Calculations on ZnSiO3 (Cm) with PBE yield an a-axis length of 13.63 Å, a lattice constant b of 2.784 Å and a lattice parameter c of 5.931 Å. Calculations on B1 MnO with PBEsol (remark: not the ground state) yield an a-axis length of 4.339 Å. As measured, MnO (Fm-3m) has a = 4.445 Å (rocksalt, 300 K, diffraction). With r²SCAN, we obtain for Na₂PS₃ (#12) an a-axis length of 6.749 Å, a lattice constant b of 11.21 Å and a lattice parameter c of 7.527 Å. In the lab, Na2PS3 (C2/m) shows a = 6.725, b = 11.222, c = 7.542 Å (single crystal, single-crystal X-ray diffraction, on the paper's own axes). With PBE, we obtain for NiO (R-3m) (under -3% of biaxial strain in the (0001) plane) an a-axis length of 2.881 Å and a lattice parameter c of 7.485 Å. Experimentally, unstrained NiO (NaCl type, rhombohedrally distorted, R-3m) has a = 4.18 Å. With PBE, we obtain for the Sb_Pb defect in tetragonal PbTiO₃ (#99) (doped with 12.5% antimony) an a-axis length of 3.855 Å, a lattice parameter c of 4.709 Å, an average distance from the impurity site to the 4 nearest atoms of 2.135 Å and a per-atom volume change ΔV/V0 of -0.424 %. Calculations on the Te_P defect (site 6 of 8) in GaAl₂BP₄ (#6) (1 out of 16) with PBE yield an a-axis length of 7.555 Å, a lattice constant b of 3.767 Å, a lattice parameter c of 10.55 Å, a ⟨dNN⟩ at the dopant site of 2.311 Å and a per-atom volume change ΔV/V0 of 2.183 %. Calculations on SnS (#62) with PBEsol yield an a-axis length of 11.14 Å, a lattice constant b of 3.988 Å, a lattice parameter c of 4.229 Å, a density of 5.332 g/cm^3, an average nearest-neighbour interatomic distance of 2.625 Å and a minimum distance between any two atoms of 2.625 Å. Measurements on SnS (Pnma) find a = 11.19, b = 3.98, c = 4.33 Å (295 K, synchrotron powder XRD, on the paper's own axes) and a density of 5.22 g/cm³ (orthorhombic, 298 K). Calculations on delafossite AgAlO2 (R-3m) with PBEsol yield an a-axis length of 2.882 Å, a lattice parameter c of 18.27 Å, a density of 6.324 g/cm^3, an average nearest-neighbour interatomic distance of 1.962 Å and a minimum distance between any two atoms of 1.920 Å. Experimentally, it has a = 2.89, c = 18.27 Å.